Simulation summary

Calculations on monoclinic zirconia with PBEsol yield a lattice parameter a of 5.129 Å, a b-axis lattice constant of 5.212 Å and a lattice parameter c of 5.296 Å. In the lab, it shows a = 5.145, b = 5.208 Å (monoclinic (baddeleyite), on the paper's own axes).
Calculations on gold (Au) [I4/mmm, #139] (under +1.6% of biaxial strain in the (001) plane) with PBEsol yield a lattice parameter a of 2.931 Å and a lattice parameter c of 3.960 Å.
With PBE, we obtain for substitutional B on the C site (BC) (site 1 of 2) in ditungsten carbide (W$_2$C) [P$\bar{3}$1m, #162] (1 in 9) a lattice parameter a of 5.258 Å, a lattice parameter c of 4.768 Å, a mean dopant–neighbour distance over the 6 closest atoms of 2.137 Å and a relative change in volume per atom of 0.520 %.
Calculations on substitutional Sn on the P site (SnP) in Ga$_4$N$_3$P [P3m1, #156] (1 in 4) with PBE yield a lattice parameter a of 3.341 Å, a lattice parameter c of 11.62 Å, a mean dopant–neighbour distance over the 4 closest atoms of 2.580 Å and a relative change in volume per atom of 1.809 %.
With LDA, we obtain for substitutional Si on the In site (SiIn) in ordered In$_{0.5}$Al$_{0.5}$P$_{0.5}$As$_{0.5}$ [R3m, #160] (1 in 7) a lattice parameter a of 4.005 Å, a lattice parameter c of 19.88 Å, a mean dopant–neighbour distance over the 4 closest atoms of 2.334 Å and a relative change in volume per atom of -2.407 %.
With r2SCAN, we obtain for natroxalate (NaCO2) a lattice parameter a of 3.419 Å, a b-axis lattice constant of 5.244 Å, a lattice parameter c of 10.32 Å, a crystallographic density D$_x$ of 2.407 g/cm^3, an average nearest-neighbor distance of 1.522 Å and an angle between the a and c axes of the conventional cell of 92.03 °. Measurements on it find a = 3.482, b = 5.262, c = 10.432 Å (X-ray powder diffraction, on the paper's own axes).
Calculations on substitutional In on the Hg site (InHg) in KHgAs [P6$_3$/mmc, #194] (1 in 8) with r2SCAN yield a lattice parameter a of 4.593 Å, a lattice parameter c of 9.924 Å, a mean dopant–neighbour distance over the 3 closest atoms of 2.637 Å and a relative change in volume per atom of 1.116 %.
Calculations on substitutional W on the Zr site (WZr) in zirconium pentatelluride (ZrTe$_5$) [Cmcm, #63] (1 in 6) with rev-vdW-DF2 yield a lattice parameter a of 3.950 Å, a b-axis lattice constant of 14.55 Å, a lattice parameter c of 13.77 Å, a mean dopant–neighbour distance over the 8 closest atoms of 2.857 Å and a relative change in volume per atom of -1.369 %.